According to PBE0@PBE, the (010) surface of HfZrO4 (Pc) (10.5 Å film) has a CBM depth below vacuum of 2.3 eV.

At the GGA-PBE level, the (001) surface of Ag2CO3 (P21/m) (15.0 Å film) shows a CBM depth below vacuum of 5.3 eV.

At the DFT-LDA level, a free-standing 2D crystal of rhombohedral InSe (1L) shows a CBM depth below vacuum of 4.8 eV. In experiments on InSe (layered, R3m), the electron affinity is 4.45 eV (few layers).

At the PBEsol+D3 level, the ordered Ge0.5Si0.5O2 (100) surface (P-421m) (film 4.3 angstroms in thickness) shows a CBM depth below vacuum of 5.5 eV.

At the HSE level, the (100) surface of Al3PAs2 (I-4m2) (4.0 Å film) shows a CBM depth below vacuum of 3.5 eV.

At the HSE06@PBE level, a sheet of SnPbSSe (remark: doubtful) shows a CBM depth below vacuum of 3.2 eV.

At the PBE+D3 level, the GaLiNa2As2 (110) surface (Cmce) (film 4.6 angstroms in thickness) shows a CBM depth below vacuum of 2.7 eV.

At the GGA-PBE level, the ordered Sn0.5Ge0.5 (110) surface (F-43m) (6.6 Å layer with hydrogen surface passivation) shows a CBM depth below vacuum of 3.8 eV.

At the HSE level, the (100) surface of SnSi2 (C2/m) (6.2 Å film, hydrogen-capped) shows a CBM depth below vacuum of 3.5 eV.

According to r²SCAN, the ordered AlP0.25As0.75 (010) surface (Cm) (film 7.9 angstroms in thickness) has a CBM depth below vacuum of 3.7 eV.

At the GGA-PBEsol level, the SnGe2 (100) surface (C2/m) (12.6 Å layer with hydrogen surface passivation) shows a CBM depth below vacuum of 4.1 eV.

According to GGA-PBE, the ordered Sc0.5Ga0.5N (11-20) surface (P3m1) (film 8.4 angstroms in thickness) has a CBM depth below vacuum of 2.6 eV.